Calculated properties

CdMnSSe in #156, magnetic ordering: ferromagnetic by vdW-DF-C09 => net magnetization 1.2 Bohr magnetons per atom
Nb2TiVS8 in #8 by DFT-HSE06 => net magnetization 0.2 Bohr magnetons per atom
Mn2OSe in #166 by DFT-PBEsol => net magnetization 2.0 Bohr magnetons per atom
VZr in #221, +2.4% [001] uniaxial strain by PBEsol+SOC => net magnetization 0.0 Bohr magnetons per atom
CdMn3Te4 in P-3m1, at 3 GPa by optB86b-vdW => net magnetization 0.6 Bohr magnetons per atom
FeAlF5 in #71, +2.25% [010] uniaxial strain by vdW-DF2 => net magnetization 0.6 Bohr magnetons per atom
CrTaTe4 in #10 by DFT (LDA) => net magnetization 0.4 Bohr magnetons per atom
PdNiAg2 in #47, +0.8% biaxial strain parallel to (010) by DFT-r2SCAN => net magnetization 0.2 Bohr magnetons per atom
L10 FePt in P4/mmm by revPBE => net magnetization 1.6 Bohr magnetons per atom [observed: net moment = 1.7 μB/atom]
Ba2ZrRuO6 in #225, lattice parameters set to Ba2TiRuO6 values by DFT-PBEsol => net magnetization 0.2 Bohr magnetons per atom
VO2(B) in C2/m, -3% uniaxial strain along [100] by DFT (LDA) => net magnetization 0.3 Bohr magnetons per atom
CdNi2Br6, 2D sheet by DFT (LDA) => net magnetization 0.4 Bohr magnetons per atom
SrCaRu2O6 in #121 by DFT (LDA) => net magnetization 0.2 Bohr magnetons per atom
hcp Ni, spins antiparallel between neighbouring (0001) planes by vdW-DF-cx => net magnetization 0.0 Bohr magnetons per atom [observed: Ni (Fm-3m): saturation moment per atom = 0.606 μB (at absolute zero)]
Cs3MnZn2F9 in P63/mmc by DFT-r2SCAN => net magnetization 0.3 Bohr magnetons per atom
Cs2TlMnH6 in Fm-3m by vdW-DF-C09 => net magnetization 0.4 Bohr magnetons per atom